DFT results

In2GaTe2Se(100) slab [I4mm], 6.3 Å thick; HISS; calculated VBM–CBM gap 0.00 eV
Ni6AuAg3Sn2 [P3m1]; r2SCAN; incompressibility 126 GPa
ordered CdS0.5Te0.5 [Pmn2_1], Cu_{i}[0] center, vs. pure elements, 32 atoms/cell; r²SCAN+rVV10; energy of formation 2.03 eV
Mg2HgZnS4 [I-42m]; HISS+SOC; calculated E_g^dir 3.244 eV; orientationally averaged effective hole mass (harmonic average) 0.531 m0
In5AlP2As4 [P3m1], Vac_{P}[0] center (next to 4 In), cell size N_atoms = 48; r2SCAN; average outward movement of the atoms coordinating the defect site -0.211 Å; maximum host-atom displacement Δr_max 0.676 Å
Cd4ZnSe2Te3 [Imm2], (010) surface, 8.8 Å film; PBEsol; valence band maximum below the vacuum level 5.32 eV
MgLaSn [Fmmm]; vdW-DF-C09; volume 28.1 Å³/atom
U4Ir4TlIn [P4/m]; HSE06 (remark: doubtful: it includes the strain energy of another functional's geometry); ΔE_f -0.75 eV/atom
KSrBr3 [Cmcm]; PBEsol; volume 34.4 Å³/atom
YSc4 [C2/m], Sc_{Y}[0] center, cell size N_atoms = 30; r2SCAN; N(E) within ~0.4 eV of E_F 1.784 states/eV per atom
HfVF6 [Fm-3m], Va_{F}[0] center, cell size N_atoms = 32; TM; net magnetic moment of the simulation cell (spin only) 13 μ_B; highest spin magnetic moment among all atomic sites 2.800 μ_B
NaCoNi2O6 [C2/m]; r2SCAN; min. internuclear distance 1.862 Å
MgBe5NiO8 [Immm]; PBEsol; volume 7.1 Å³/atom
ordered WSe1.25Te0.75 [Cm]; SCAN (remark: doubtful: it includes the strain energy of another functional's geometry); ΔE_f -0.31 eV/atom
V2MnBr6 [C2/m]; r²SCAN+rVV10 (remark: not the ground state); net spin moment 1.22 μB per atom
SrRh6SiAs3 [P-6m2], Rh_{i}[0] center, cell size N_atoms = 33; HSE06; N(E) within ~0.4 eV of E_F 0.301 states/eV per atom
IrCo4Ni2(11-20) slab [R3m], 5.1 Å thick; PBEsol; N(E) within ~0.2 eV of E_F 1.355 states/eV per atom; electron spin polarization in an energy window around E_F -50.47 %; highest spin magnetic moment among all atomic sites 1.920 μ_B
TiNi2Sn [Fm-3m], Sb_{Sn} center, 1/8 substitution; HSE06; substitutional energy -0.11 eV
PtGaAl4(110) slab [I4_1/amd], 6.3 Å thick; PBEsol; surface energy per unit area 1.33 J m-2
Zr5AlSb3 [P6_3/mcm]; HSE06; N(E) within ~0.4 eV of E_F 0.370 states/eV per atom
L10 CoPt [P4/mmm], In_{Pt} center, 12.5% In-doped; PBEsol; N(E) within ~0.4 eV of E_F 1.181 states/eV per atom; electron spin polarization in an energy window around E_F -60.08 %; net magnetic moment of the simulation cell (spin only) 16.3 μ_B; highest spin magnetic moment among all atomic sites 1.760 μ_B
β-GaS [P63/mmc], Zn substituting for S, 6.25% Zn; HSE06; calculated largest gap near E_F 0.321 eV; calculated HOMO-LUMO gap 0.000 eV; vs observed: undoped GaS (beta polytype, hexagonal, P63/mmc): band gap = 2.53 eV (300 K, photomodulated reflectance)
InGa4PSb4 [R3m], Ga_{i}[0] center, cell size N_atoms = 30; PBEsol (remark: doubtful: it relaxed to a cell whose proportions differ from the given one's by over 8%); N(E) within ~0.4 eV of E_F 0.179 states/eV per atom
Hf2Zr2VN5(100) slab [C2/m], 13.7 Å thick; r2SCAN; work function Φ 4.00 eV
CaRhSiN [P4/nmm], (100) surface, 5.8 Å film; rVV10; work function Φ 4.01 eV
L12 PdCu3 [Pm-3m], Ge_{Pd} center, 1/8 substitution; r2SCAN; substitutional energy 0.24 eV
ZrNb2Te6 [C2/m]; LDA; N(E) within ~0.2 eV of E_F 0.547 states/eV per atom
Mg2CdZnS4 [Cm]; r2SCAN; min. internuclear distance 2.343 Å
RhPtGe [F-43m]; r²SCAN+rVV10; N(E) within ~0.4 eV of E_F 0.332 states/eV per atom
In2B5N7 [Cm]; MACE-MPA-0 (machine-learned potential); ΔE_f -0.46 eV/atom
Ti3TaNb(110) slab [C2/m], 9.6 Å thick; HSE06; calculated VBM–CBM gap 0.00 eV
magnesium boron nitride (Mg3BN3) [P6_3/m], B_{i}[0] center, cell size N_atoms = 28; PBEsol; net magnetic moment of the simulation cell (spin only) 0.984 μ_B; highest spin magnetic moment among all atomic sites 0.210 μ_B